We ran r²SCAN+rVV10 on GaCsS2-mC16 (C2/c, no. 15) and found that its calculated E_gap is 3.75 eV.
When Sn2Mn3Mg (P4mm, no. 99) is calculated with r2SCAN, the maximum on-site magnetic moment is 4.24 μB, the magnetization is 0.00 T, the abs((N_↑ − N_↓)/(N_↑ + N_↓)) at E_F is 0.0 % and the energy of the lowest non-ferromagnetic order relative to the ferromagnetic state is -31 meV per magnetic atom.
When NaLa2CoO6 (P21/c) is calculated with PBE, the total magnetic moment per atom is 0.20 μ_B/atom.
When ReLi5O6 (C2/m, no. 12) is calculated with r2SCAN, the total magnetic moment per atom is 0.00 μ_B/atom.
We ran r2SCAN on BaCu2O2 (Cmcm) and found that its E_form is -1.48 eV atom⁻¹.
When CrScB3 (Cmcm, no. 63) is calculated with r2SCAN, the calculated E_gap is 0.00 eV.
When orthorhombic Ca5Sb3 is calculated with r²SCAN+rVV10, the compression modulus is 40 GPa.
We ran PBE on Cu2La (P6/mmm, no. 191) and found that its mass density is 7.03 g/cm³, its energy above the convex hull of competing phases is -52 meV/atom, its cohesive energy is 3.98 eV atom⁻¹ and its Fermi-level density of states is 0.63 per eV per atom.
We ran r²SCAN+rVV10 on HgLuTlTe3 (Cmcm, no. 63) and found that its mass density is 8.42 g/cm³, its energy above the convex hull of competing phases is 26 meV/atom and its cohesive energy is 3.33 eV atom⁻¹.
When TlFeS2O8 (P-3, no. 147) is calculated with r2SCAN, the mass density is 4.41 g/cm³, the energy above the convex hull of competing phases is -30 meV/atom and the cohesive energy is 4.45 eV atom⁻¹.
We ran r2SCAN on zincblende zinc(II) sulfide and found that its optical dielectric constant calculated with r2SCAN is 5.43. Experiment gives it an electronic permittivity of 5.13.
We ran r2SCAN on Y3AuO6 (P-1) and found that its volume is 13.5 Å3/atom.
When iron(III) oxide-hydroxide (Cc, no. 9) is calculated with r²SCAN+U, the maximum on-site magnetic moment is 3.67 μB, the magnetization is 0.00 T and the energy of the lowest non-ferromagnetic order relative to the ferromagnetic state is -287.7 meV per magnetic atom. In the lab, FeO(OH) (α (goethite), Pnma) shows an ordered moment of 4 μB (for Fe). In the lab, FeO(OH) (goethite, Pnma) shows a saturation magnetisation of 0.0025 T (weak parasitic ferromagnetism, approximate).
We ran r2SCAN on Cu2MgCaP2 (P-3m1, no. 164) and found that its E_form is -0.75 eV atom⁻¹.
When RuTaSb (F-43m, no. 216) is calculated with r2SCAN, the mass density is 11.51 g/cm³, the energy above the convex hull of competing phases is -134 meV/atom and the cohesive energy is 6.06 eV atom⁻¹.
We ran r2SCAN on PuAsSe (P4/nmm, no. 129) and found that its total magnetic moment per atom is 0.00 μ_B/atom.
We ran PBE on VScY2O6 (P2_1/c, no. 14) and found that its maximum on-site magnetic moment is 1.43 μB, its magnetization is 0.00 T and its energy of the lowest non-ferromagnetic order relative to the ferromagnetic state is -1 meV per magnetic atom.
When ScCsSe2 (R-3m, no. 166) is calculated with r2SCAN, the G is 26 GPa and the Young's modulus is 65 GPa.
When Ni2CeAs2 (I4/mmm, no. 139) is calculated with r2SCAN, the mass density is 8.08 g/cm³, the energy above the convex hull of competing phases is 31 meV/atom, the cohesive energy is 4.67 eV atom⁻¹ and the Fermi-level density of states is 0.39 per eV per atom.
We ran r²SCAN+rVV10 on cobalt disulfide (Pa-3, no. 205) and found that its E_form is -0.50 eV atom⁻¹. Measurements on it find a formation enthalpy of -33.5 kcal/mol, or -0.484 eV/atom (298 K).
We ran r2SCAN on ThLu2SrO6 (P-3m1, no. 164) and found that its mass density is 8.90 g/cm³, its energy above the convex hull of competing phases is 128 meV/atom and its cohesive energy is 7.02 eV atom⁻¹.
When AlEu2SiO6 (P4/mmm, no. 123) is calculated with r2SCAN, the E_form is -3.27 eV atom⁻¹.
We ran r²SCAN+rVV10 on Mn2PO3N (Cm, no. 8) and found that its calculated E_gap is 2.19 eV.
We ran r2SCAN on Co3Re5H (P3m1, no. 156) and found that its maximum on-site magnetic moment is 1.15 μB, its magnetization is 0.00 T, its abs((N_↑ − N_↓)/(N_↑ + N_↓)) at E_F is 0.0 % and its energy of the lowest non-ferromagnetic order relative to the ferromagnetic state is -3 meV per magnetic atom.
When δ-MoN (P63mc) is calculated with r2SCAN, the mass density is 9.09 g/cm³, the cohesive energy is 5.72 eV atom⁻¹ and the Fermi-level density of states is 0.34 per eV per atom. Experimentally, MoN (hexagonal) has a density of 9.2 g/cm³ (298 K).
We ran r2SCAN on Gd2Pd4PtHg (P4/mmm) and found that its compression modulus is 132 GPa.
When cobalt monoboride (Cmcm, no. 63) is calculated with PBE, the calculated E_gap is 0.00 eV. Experiment gives CoB (Pnma) a band gap of 0 eV (a metal, no gap).
We ran r2SCAN on ZrGeTe (I4/mmm, no. 139) and found that its mass density is 7.37 g/cm³, its cohesive energy is 4.78 eV atom⁻¹ and its Fermi-level density of states is 0.29 per eV per atom. In experiments on ZrGeTe (tetragonal, P4/nmm), the density is 7.51 g/cm³ (directly measured, not X-ray).
We ran spin-polarised G0W0@r²SCAN (with PBEsol+U's spin-orbit coupling added) on VCrO3 (R3c, no. 161) (start: r²SCAN) and found that its spin–orbit-corrected G₀W₀(r²SCAN) bandgap is 1.45 eV, its exchange splitting of the conduction band edge from G0W0 on top of r2SCAN including spin-orbit coupling is 0.00 eV and its E(lowest empty d) − E_CBM (G₀W₀/r²SCAN + SOC) is 0.00 eV.
We ran r2SCAN on Li2(ClO2)(ClO4) (Pmn21) and found that its volume is 12.7 Å3/atom.
We ran r2SCAN on Ni2La2LiN3 (Immm, no. 71) and found that its E_form is -0.82 eV atom⁻¹.
We ran PBE on MnPbBa2O6 (Fm-3m, no. 225) and found that its total magnetic moment per atom is 0.30 μ_B/atom.